Calculated properties

crystal  symmetry  system  functional  remark  result  experimental value
Ti2ReB2  P4/mbm  -  DFT-PBEsol  -  D(E) averaged from about 0.4 eV below to about 0.4 eV above EF 0.289 states/eV per atom  -
LiMg7  P-6m2  -  PBE+D3(BJ)  -  calculated band gap 0.00 eV  -
TaSnS4  P2/m  sheet, 1 layer  PBE+D3(BJ)  -  D(E) averaged from about 0.2 eV below to about 0.2 eV above EF 0.414 states/eV per atom  -
TaMoO4  P-6m2  substitutional Sb on the Mo site, 1/4 substitution  rev-vdW-DF2  doubtful  substitutional energy 5.46 eV  -
Fe3CoPdNi  Amm2  (010) surface, 3.6 Å thick film  EAM (force field)  -  surface energy σ 1.74 J/m²  -
LaYScAlO6  I-4  -  DFT-PBEsol  -  theoretical density 5.737 g/cc; ⟨dNN⟩ 2.005 Å; mean bond length at the Al site for 6-fold coordination 1.897 Å; mean bond length at the Sc site for 6-fold coordination 2.052 Å  -
wurtzite InSb  P63mc  (10-10) surface, 4.0 Å film  LAK  doubtful: it includes the strain energy of another functional's geometry  surface energy σ 0.32 J/m²  -
L12 PdCu3  -  (111) surface, 8.4 Å thick film  DFT-PBEsol  -  work function 4.97 eV  -
CsKBr2  R-3m  -  HSE06@PBE  -  calculated band gap 5.31 eV  -
V10B4PbSi  I422  -  DFT (LDA)  doubtful: it includes the strain energy of another functional's geometry  mixing enthalpy with respect to I4/mcm V5B2Si and I4/mcm V5B2Pb 21.65 meV atom⁻¹  -
α-cristobalite-like CO2  P4_12_12  substitutional B on the C site, with 12.5% boron  PBE+D3(BJ)  doubtful: the moment doesn't fit the electron count, so bands are partly filled on this k-mesh  total spin magnetic moment of the cell 0.637 Bohr magnetons; maximum site-projected spin moment 0.052 Bohr magnetons  -
Zr10CuAuSn6  P-31m  -  DFT-PBEsol  -  calculated band gap 0.00 eV  -
HfMoC  Pnma  neutral vacant Hf site, 24-atom simulation cell  DFT-PBE  -  D(E) averaged from about 0.4 eV below to about 0.4 eV above EF 0.590 states/eV per atom  -
MoW3Te8  Pm  -  r2SCAN+D3(BJ)  -  E_f -0.16 eV atom⁻¹  -
MgZnCl4  -  2D sheet  HSE06+D3(BJ)  -  IP 8.95 eV  -
Mn  Fm-3m  (111) surface, 14.2 Å thick film  RPBE  doubtful  work function 4.70 eV  Mn (bcc): work function 4.1 eV
GaAl2As3  -  (100) film, about 10 Å thick ({110} on the underlying cubic axes)  DFT-PBE  -  electron affinity (EA) 4.36 eV  -
LaFeSi  P4/nmm  (100) surface, 6.1 Å film  DFT-PBEsol  -  magnetic moment per atom 0.33 μB/atom  -
Si4C  I-4m2  substitutional Sb on the Si site (site 5 of 5), with 2.5% antimony  DFT-PBEsol  -  D(E) averaged from about 0.4 eV below to about 0.4 eV above EF 0.128 states/eV per atom  -
B1 CaSe  -  -  DFT-PBEsol  -  electron band mass 0.37 m_0  -
Sn2GeSi  R3m  -  DFT-PBE  -  D(E) averaged from about 0.4 eV below to about 0.4 eV above EF 0.199 states/eV per atom  -
Zn5S3Se2  Cm  neutral vacant S site (site 3 of 3), vs. pure elements, 30 atoms/cell  DFT-PBE  doubtful: it includes the strain energy of another functional's geometry  E_form 3.16 eV  -
LiIn  Pm-3m  (110) surface, 4.7 Å thick film  optB86b-vdW  -  D(E) averaged from about 0.2 eV below to about 0.2 eV above EF 0.328 states/eV per atom  -
In2GaSbAs2  P3m1  neutral As antisite on the Sb site, vs. pure elements, 24 atoms/cell  DFT-PBE  doubtful  E_form -0.17 eV  -
Ru2Ir  -  thin (0001)-oriented layer, parent-cubic {111} orientation, thickness of about 13 Å, with replacement of the outermost ruthenium by iron  PW91  -  magnetic moment per atom 0.91 μB/atom  -
L12 Fe3Pt  Pm-3m  (111) surface, 6.5 Å film  DFT-PBE  -  ⟨dNN⟩ 2.631 Å; film thickness t from the outermost nuclear positions 4.348 Å; separation of the closest pair of atoms 2.617 Å  -
diamond-cubic Ge  -  -  DFT (LDA)  -  volume per atom 21.8 A^3/atom  volume 22.64 Å³/atom (298 K, diffraction)
L10 FePd  -  (110) surface, 11.5 Å thick film  DFT-PBE  -  ⟨dNN⟩ 2.627 Å; film thickness t from the outermost nuclear positions 9.649 Å; separation of the closest pair of atoms 2.567 Å  -
GeSb2SeTe3  -  neutral Ge vacancy in a sheet, 28-atom cell, from the pure elements  DFT-PBEsol  doubtful  E_form 1.44 eV  -
Ge2SiN4  I-42d  neutral vacant N site, 28-atom simulation cell  PBEsol+D3  doubtful: the moment doesn't fit the electron count, so bands are partly filled on this k-mesh  total spin magnetic moment of the cell 0.810 Bohr magnetons; maximum site-projected spin moment 0.119 Bohr magnetons  -
GeSi9C4  Cm  neutral vacant C site (site 1 of 4), 42-atom simulation cell  DFT-r2SCAN  -  mean outward relaxation of the nearest neighbours around the defect -0.173 Å; largest atomic shift in the host crystal 0.581 Å  -
NbSiAs  -  thin (100)-oriented layer, approx. thickness 10 Å, N instead of the outermost As  DFT-r2SCAN  -  D(E) averaged from about 0.2 eV below to about 0.2 eV above EF 0.337 states/eV per atom  -